Computed values

hybrid DFT (HSE06) predicts that S on the O site (SO) (site 1 of 3) in double perovskite Ca2AlTaO6 (1 out of 24) has a calculated largest spacing between adjacent energy levels near the Fermi level of 4.876 eV and a calculated occupied-unoccupied gap of 4.876 eV.
M05 gives Cs2SrMgBi2 in P-4m2, No. 115 a calculated largest spacing between adjacent energy levels near the Fermi level of 1.596 eV and a calculated occupied-unoccupied gap of 1.596 eV.
hybrid DFT (HSE06) gives ordered Cd0.5Zn0.5S0.625Te0.375 in P3m1, No. 156 a calculated largest spacing between adjacent energy levels near the Fermi level of 0.634 eV and a calculated occupied-unoccupied gap of 0.634 eV.
DFT (LDA) predicts that Se on the S site (SeS) (site 3 of 3) in TeS in P1, No. 1 (1 out of 12) has a calculated largest spacing between adjacent energy levels near the Fermi level of 0.528 eV and a calculated occupied-unoccupied gap of 0.528 eV.
GFN1-xTB (tight binding) gives a substitutional Se dopant (SeC) in 3R graphite (carbon) (1 out of 50) a calculated largest spacing between adjacent energy levels near the Fermi level of 0.492 eV and a calculated occupied-unoccupied gap of 0.492 eV. As measured, undoped C (diamond, Fd-3m) has a band gap of 5.5 eV (298 K).
DFT (r2SCAN) predicts that PtN2 in Pa-3 has a calculated largest spacing between adjacent energy levels near the Fermi level of 1.656 eV and a calculated occupied-unoccupied gap of 1.656 eV.
DFT (r2SCAN) gives AgInSiSe4 in I-4, No. 82 a calculated largest spacing between adjacent energy levels near the Fermi level of 1.690 eV and a calculated occupied-unoccupied gap of 1.690 eV.
DSH predicts that a neutral Te vacancy in BaIn2Te4 in I422 (28-atom cell) has a calculated largest spacing between adjacent energy levels near the Fermi level of 1.759 eV and a calculated occupied-unoccupied gap of 1.759 eV.
DFT (r2SCAN) predicts that C on the N site (CN) (site 4 of 4) in ordered MgSn0.5Si0.5N2 in P21, No. 4 (1 out of 16) (remark: doubtful) has a calculated largest spacing between adjacent energy levels near the Fermi level of 1.145 eV.
r2SCAN+rVV10 predicts that Cl on the Br site (ClBr) (2-fold site) in potassium tribromide (KBr3) in R-3m, No. 166 (1 out of 24) has a calculated largest spacing between adjacent energy levels near the Fermi level of 2.188 eV and a calculated occupied-unoccupied gap of 2.188 eV.
LMBJ gives RbKMg2Bi2 in P4mm a calculated largest spacing between adjacent energy levels near the Fermi level of 1.347 eV and a calculated occupied-unoccupied gap of 1.347 eV.
PBE0 gives As on the Sb site (AsSb) (site 4 of 4) in InGa5Sb6 in R3, No. 146 (1 out of 24) a calculated largest spacing between adjacent energy levels near the Fermi level of 1.044 eV and a calculated occupied-unoccupied gap of 1.044 eV.
r2SCAN50 gives H6Cu3NiO6Cl2 in R-3m, No. 166 a calculated largest spacing between adjacent energy levels near the Fermi level of 9.011 eV, a calculated occupied-unoccupied gap of 9.011 eV and a largest local magnetic moment (spin contribution) of 1.835 μ_B.
hybrid DFT (HSE06) predicts that Zn on the Al site (ZnAl) (site 2 of 2) in KAlS2 in C2, No. 5 (1 out of 8) has a calculated largest spacing between adjacent energy levels near the Fermi level of 3.001 eV, a calculated occupied-unoccupied gap of 1.153 eV, a net spin magnetic moment per cell of 1 μ_B and a largest local magnetic moment (spin contribution) of 0.328 μ_B.
hybrid DFT (HSE06) predicts that alpha-strontium carbodiimide has a calculated largest spacing between adjacent energy levels near the Fermi level of 4.802 eV and a calculated occupied-unoccupied gap of 4.802 eV.
DFT (LDA) gives Zn on the C site (ZnC) (2-fold site) in dimagnesium tricarbide (Mg2C3) in Pnnm, No. 58 (1 out of 24) (remark: doubtful: the moment doesn't fit the electron count, so bands are partly filled on this k-mesh) a calculated largest spacing between adjacent energy levels near the Fermi level of 1.410 eV and a calculated occupied-unoccupied gap of 0.000 eV.
hybrid DFT (HSE06) predicts that Mg3Cd2ZnSe6 in P3m1 has a calculated largest spacing between adjacent energy levels near the Fermi level of 2.161 eV and a calculated occupied-unoccupied gap of 2.161 eV.
PBEsol0 gives a neutral Br vacancy (site 1 of 2) in Sc7NiBr12 in R-3 (40-atom cell) (remark: doubtful) a calculated largest spacing between adjacent energy levels near the Fermi level of 1.410 eV and a calculated occupied-unoccupied gap of 1.410 eV.
MN12-SX predicts that iron disilicide (FeSi2) in Cmce, No. 64 has a calculated largest spacing between adjacent energy levels near the Fermi level of 1.718 eV and a calculated occupied-unoccupied gap of 1.718 eV. In the lab, it shows a band gap of 0.87 eV (β, orthorhombic, 298 K, direct).
hybrid DFT (HSE06) gives Ag on the Cd site (AgCd) (site 3 of 3) in ordered Cd0.5Hg0.5Se0.5Te0.5 in Cm, No. 8 (Ag doping level: 11.1%) a calculated largest spacing between adjacent energy levels near the Fermi level of 0.325 eV and a calculated occupied-unoccupied gap of 0.000 eV.
DFT (r2SCAN) gives distrontium silicate (Sr2SiO4) in Fddd, No. 70 a calculated largest spacing between adjacent energy levels near the Fermi level of 4.652 eV and a calculated occupied-unoccupied gap of 4.652 eV.
DFT-PBEsol gives LaAuS2 in C2/m, No. 12 a calculated largest spacing between adjacent energy levels near the Fermi level of 1.361 eV and a calculated occupied-unoccupied gap of 1.361 eV.
hybrid DFT (HSE06) gives 2H-barium nickel trioxide a calculated largest spacing between adjacent energy levels near the Fermi level of 3.166 eV and a calculated occupied-unoccupied gap of 3.166 eV.
revPBE0 predicts that BeZnTe2 in P-4m2, No. 115 has a calculated largest spacing between adjacent energy levels near the Fermi level of 3.167 eV and a calculated occupied-unoccupied gap of 3.167 eV.
hybrid DFT (HSE06) predicts that a neutral Zn-on-Mg antisite (ZnMg) in MgZn2O3 in Pmn21, No. 31 (48-atom supercell) has a calculated largest spacing between adjacent energy levels near the Fermi level of 2.918 eV and a calculated occupied-unoccupied gap of 2.918 eV. Experiment gives MgZn2O3 (alloy, P63mc) a band gap of 3.99 eV (film, optical transmission).
hybrid DFT (HSE06) predicts that N on the O site (NO) (site 6 of 6) in Sr2H3B5O11 in C2, No. 5 (1 out of 22) has a calculated largest spacing between adjacent energy levels near the Fermi level of 3.508 eV, a calculated occupied-unoccupied gap of 3.056 eV, a net spin magnetic moment per cell of 1 μ_B and a largest local magnetic moment (spin contribution) of 0.477 μ_B.
hybrid DFT (HSE06) predicts that a neutral S-on-Sn antisite (SSn) in Sn3PtS7Te in R3m, No. 160 (24-atom supercell) has a calculated largest spacing between adjacent energy levels near the Fermi level of 1.152 eV and a calculated occupied-unoccupied gap of 1.152 eV.
DD-r2SCANH predicts that Na substituting for Ca in Cs2Ca2PAs in P4mm (1 in 8) has a calculated largest spacing between adjacent energy levels near the Fermi level of 1.915 eV, a calculated occupied-unoccupied gap of 0.494 eV, a net spin magnetic moment per cell of 1 μ_B and a largest local magnetic moment (spin contribution) of 0.178 μ_B.
DFT-PBEsol predicts that Ga on the In site (GaIn) (next to 4 As) in In5AlP4As2 in P-4m2, No. 115 (1 out of 20) has a calculated largest spacing between adjacent energy levels near the Fermi level of 0.487 eV and a calculated occupied-unoccupied gap of 0.487 eV.
hybrid DFT (HSE06) gives TaNbO5 in P2/m, No. 10 a calculated largest spacing between adjacent energy levels near the Fermi level of 3.220 eV and a calculated occupied-unoccupied gap of 3.220 eV.
hybrid DFT (HSE06) predicts that a neutral vacant S site (VS) in braggite PdPt3S4 (32-atom supercell) has a calculated largest spacing between adjacent energy levels near the Fermi level of 0.702 eV and a calculated occupied-unoccupied gap of 0.702 eV.
DD-RSH-CAM predicts that Ru on the Ti site (RuTi) in barium titanium oxide (BaTiO3) in Amm2, No. 38 (1 out of 6) (remark: doubtful) has a calculated largest spacing between adjacent energy levels near the Fermi level of 2.277 eV and a calculated occupied-unoccupied gap of 2.277 eV. Experiment gives BaTiO3 (perovskite) a band gap of 3.2 eV (approximate, undoped).